Simulation summary

When hexagonal MnPtGa [P63/mmc] is calculated with PET-OMat-S (machine-learned potential) (remark: without LO-TO splitting), the highest-frequency Γ mode without LO–TO splitting is 235 cm⁻¹.

When SnCd2S3 [P-3m1, #164] is calculated with DFT (PBEsol), the formation energy per atom is -0.5 eV/atom.

When Zr3MgN [Pmmm, #47] (-1.2% biaxial strain parallel to (100)) is calculated with r2SCAN meta-GGA (remark: without LO-TO splitting), the highest-frequency Γ mode without LO–TO splitting is 589 cm⁻¹.

When Ni3InSn2 [P6/mmm] (-1.5% biaxial strain in the (0001) plane) is calculated with PET-OMat-S (machine-learned potential), the energy difference ΔE with respect to the unstrained lattice is 5.980 meV per atom and the direction-averaged in-plane stress σip (positive for tension) is -3.768 GPa.

When YKS2 [P63/mmc, #194] is calculated with DFT (PBEsol), the theoretical VBM–CBM gap is 2.2 eV. Experiment gives YKS2 (R-3m) a band gap of 4.01 eV (doped, band edge in photoluminescence excitation).

When SrAgSCl [P4/nmm] is calculated with DFT-LDA, the directionally averaged hole effective mass (harmonic mean) is 0.777 m0.

We ran HISS on SnPbTe2 [R3m, #160] ([1-100] axis strained by +2.4%, remaining dimensions unchanged) and found that its lowest zone-center optical phonon frequency (negative if imaginary) is 36.75 cm⁻¹.

We ran r2SCAN meta-GGA on Sc2ZnC [P63/mmc] and found that its theoretical VBM–CBM gap is 0.0 eV.